{"formula": "(21-31) CaCdSn surface", "sg": "P-62m", "xc": "r2SCAN", "surface energy [J m-2]": 0.78}
{"formula": "CaNiIn4", "sg": "Cmcm", "xc": "r2SCAN", "formation energy [eV/atom]": -0.38}
{"formula": "(10-14) Y2AgTe surface", "sg": "R-3m", "xc": "r2SCAN", "surface energy [J m-2]": 0.66}
{"formula": "RbEr2Cu3S5", "sg": "Cmcm", "xc": "an optimally tuned hybrid (PBE-based)", "remark": "4f levels left out", "calculated difference between the minimum direct gap and the fundamental gap with the optimally tuned hybrid functional [eV]": 0.07, "tuned fraction of short-range exact exchange [%]": 31.1, "second central moment of the Wannier function used in the tuning procedure [Å²]": 2.29}
{"formula": "(3 1 0) sigma-phase Ta2Al surface", "xc": "r2SCAN", "surface energy [J m-2]": 2.62}
{"formula": "Gd2Ni2In", "sg": "Cmmm", "case": "(041) surface", "xc": "r2SCAN", "surface energy [J m-2]": 1.16}
{"formula": "indium metaphosphate (InP3O9)", "sg": "Cc", "experimental value": "density 3.41 g/cm³ (monoclinic, experimental density)", "xc": "HSE06", "calculated smallest direct band-gap energy Eg,dir [eV]": 6.64, "D_calc [g/cm³]": 3.30, "ΔE vs. competing phases [meV atom⁻¹]": -77}
{"formula": "(0 1 0) Ag2HgGeS4 surface", "sg": "Pc", "xc": "r2SCAN", "ionisation energy [eV]": 5.94}
{"formula": "barium triselenide (BaSe3)", "sg": "P-421m", "xc": "DD-RSH-CAM with spin-orbit coupling", "calculated lowest direct band-to-band transition energy minus band gap in DD-RSH-CAM [eV]": 0.07}
{"formula": "gallium monoxide (GaO)", "sg": "Imm2", "xc": "r2SCAN+rVV10", "D_calc [g/cm³]": 4.71, "ΔE vs. competing phases [meV atom⁻¹]": 45, "cohesive energy (E_coh) [eV/atom]": 4.66}
{"formula": "P4O7S", "sg": "P-1", "xc": "r2SCAN+rVV10", "magnetic moment per atom [μ_B/atom]": 0.00}
{"formula": "MgVO3", "sg": "P-1", "xc": "Meep, on r2SCAN+U with the gap of HSE06", "wire-grid PER at 193 nm [dB]": 30.4, "pass-axis transmittance of the wire grid at 193 nm [%]": 31}
{"formula": "CoPt3", "sg": "Pm-3m", "case": "(221) surface", "xc": "r2SCAN", "surface energy [J m-2]": 1.97}
{"formula": "CaLaCrVO6", "sg": "Pc", "xc": "r2SCAN", "G-modulus [GPa]": 98, "elastic modulus [GPa]": 250}
{"formula": "Zr3ZnS", "sg": "Cmcm", "xc": "r2SCAN", "D_calc [g/cm³]": 6.25, "ΔE vs. competing phases [meV atom⁻¹]": 7, "cohesive energy (E_coh) [eV/atom]": 5.17, "N(EF) [per eV per atom]": 0.85}
{"formula": "NdRe2Ge2", "sg": "C2/m", "xc": "PBEsol", "ρ(300 K) [micro-ohm cm]": 76.4}
{"formula": "MnIrS4", "sg": "P21/c", "xc": "r2SCAN", "D_calc [g/cm³]": 7.32, "ΔE vs. competing phases [meV atom⁻¹]": 109, "cohesive energy (E_coh) [eV/atom]": 4.24, "N(EF) [per eV per atom]": 0.09}
{"formula": "Cu2NiSiO5", "sg": "C2/c", "case": "temperature: 300", "xc": "r2SCAN+U", "r2SCAN+U BTE 4ph share of heat-carrying phonon scattering at T = 300 K [%]": 7.7, "phonon mean free path at 50% cumulative lattice thermal conductivity at 300 K (BTE, r2SCAN+U) [nm]": 12.4}
{"formula": "Fe8Co", "sg": "I4/mmm", "xc": "r2SCAN", "D_calc [g/cm³]": 8.01, "ΔE vs. competing phases [meV atom⁻¹]": 2, "cohesive energy (E_coh) [eV/atom]": 4.73, "N(EF) [per eV per atom]": 0.71}
{"formula": "PrCuCd", "sg": "P-62m", "xc": "r2SCAN", "atomic volume [Å3/atom]": 22.6}
{"formula": "Zr3Al2O", "sg": "P4132", "case": "(100) surface", "xc": "r2SCAN", "workfunction [eV]": 3.47}
{"formula": "CuBe2GaSe4", "sg": "I-4", "xc": "r2SCAN with independent particles and HSE06's gap, where absorption reaches 1 per μm", "photon energy at which the absorption coefficient reaches 1 μm⁻¹ [eV]": 2.54}
{"formula": "α-Sn", "sg": "Fd-3m", "experimental value": "bulk modulus 43 GPa (diamond cubic (alpha))", "xc": "r2SCAN+rVV10", "bulk modulus B [GPa]": 45}
{"formula": "Mn3Fe", "sg": "P4/mmm", "xc": "Meep, on r2SCAN", "wire-grid PER at 365 nm [dB]": 33.2, "pass-axis transmittance of the wire grid at 365 nm [%]": 68}